compound  space group  theory  remark  computed electronic band gap [eV]  measured
In1 Na1 Sn2  P2₁2₁2₁  r²SCAN+rVV10  -  0.42  -
Ba1 Pd1 S2  Cmcm  DD-r²SCANH with spin-orbit coupling  -  1.30  -
GeSb4S7  P-3m1  HSE06+D3  -  0.61  -
ScGe2  Cmcm  PBEsol  -  0.00  band gap 0 eV (a metal, no gap)
Nb1 Pt2  Immm  r²SCAN  -  0.00  -
O12 Sn1 V6  P1̄  r²SCAN+U  -  0.80  -
As1 Ge1 P1 Zn1  I2₁2₁2₁  G0W0 with spin-orbit coupling  -  1.63  -
DyAlO3  Pnma  PBE0  4f levels left out  8.26  -
Sn2 Te5  R3̄m  HSE06  -  0.00  -
P2 S6 Sr2  P2₁/c  HSE06  -  4.27  -
Sc5Sb4Se  Immm  r²SCAN+rVV10  -  0.00  -
dimorphite (As4S3)  Pnma  HSE06  -  2.76  -